First-principles data

At the GGA-PBEsol level, tetragonal SrMoO4 shows an atomic volume of 14 Å³/atom. In experiments on SrMoO4 (I41/a), the volume is 14.64 Å³/atom (298 K, diffraction). At the LDA level, AlGa3P2Sb2 (Pm) shows an atomic volume of 24 Å³/atom. At the r2SCAN+D3(BJ) level, monoclinic BeZn2CdSeTe3 (Pm, no. 6) shows an atomic volume of 27 Å³/atom. At the LAK level, defect chalcopyrite CdAl2Se4 shows an atomic volume of 27 Å³/atom. Experiment gives it a volume of 25.20 Å³/atom (diffraction). At the rVV10 level, trigonal ZnGa2GeO6 (P-3m1, no. 164) shows an atomic volume of 12 Å³/atom. According to LDA, monoclinic In3GaAs2Sb2 (Cm, no. 8) has an atomic volume of 29 Å³/atom. At the MACE-MPA-0 (machine-learned potential) level, orthorhombic RhCu2 (Immm, no. 71) shows an atomic volume of 13 Å³/atom. According to GGA-PBEsol, orthorhombic Ta3B4 (Immm, no. 71) has an atomic volume of 10 Å³/atom. Measurements on it find a volume of 10.30 Å³/atom (diffraction). At the r²SCAN level, tetragonal ordered ZnSe0.8Te0.2 (I-4m2, no. 119) (-2% (100) biaxial strain) shows an atomic volume of 23 Å³/atom. According to WC, monoclinic B2SiGe3P2 (C2, no. 5) has an atomic volume of 16 Å³/atom. At the AM05 level, orthorhombic CaAg2GeS4 (I222, no. 23) (under uniaxial strain of +1.5% in the [100] direction) shows an atomic volume of 21 Å³/atom. According to GGA-PBEsol, orthorhombic WRu2Cu (Ama2, no. 40) has an atomic volume of 13 Å³/atom. At the PET-MAD-S 1.6 (machine-learned potential) level, NaBrF2 (P63/mmc) (-0.5% uniaxial strain along [0001]) shows an atomic volume of 18 Å³/atom. At the rev-vdW-DF2 level, TaVGa2 (Amm2) (+0.8% biaxial strain in the (001) plane) shows an atomic volume of 16 Å³/atom. At the r²SCAN level, monoclinic HfWTi2Si4 (Pm, no. 6) shows an atomic volume of 15 Å³/atom. At the optPBE-vdW level, cubic PbSiO3 (Pm-3m, no. 221) shows an atomic volume of 11 Å³/atom. Experimentally, PbSiO3 (P2/c) has a volume of 14.79 Å³/atom (diffraction). At the PET-OMat-S+D3(BJ) (machine-learned potential) level, orthorhombic GeH3Cl (Cmc21, no. 36) (P = 3 GPa) shows an atomic volume of 13 Å³/atom. According to PET-OMat-S+D3(BJ) (machine-learned potential), HfZrPt2S8 (C2/m) has an atomic volume of 20 Å³/atom. At the PET-MAD-S 1.6 (machine-learned potential) level, trigonal Pb3STe2 (P-3m1, no. 164) shows an atomic volume of 32 Å³/atom. At the r2SCAN+rVV10 level, monoclinic SrPb5Te6 (C2/m, no. 12) (+1.5% (010) biaxial strain) shows an atomic volume of 35 Å³/atom. According to GGA-PBEsol, Ta5VCN5 (P3m1) has an atomic volume of 10 Å³/atom. At the WC level, monoclinic ordered Sc0.5Al0.5N (C2/m, no. 12) (under uniaxial strain of +2% in the [100] direction) shows an atomic volume of 10 Å³/atom. According to rev-vdW-DF2, stannite Ag2ZnGeS4 has an atomic volume of 22 Å³/atom. According to GGA-PBEsol, tetragonal Ca3MgCu2 (P4/mmm, no. 123) has an atomic volume of 24 Å³/atom.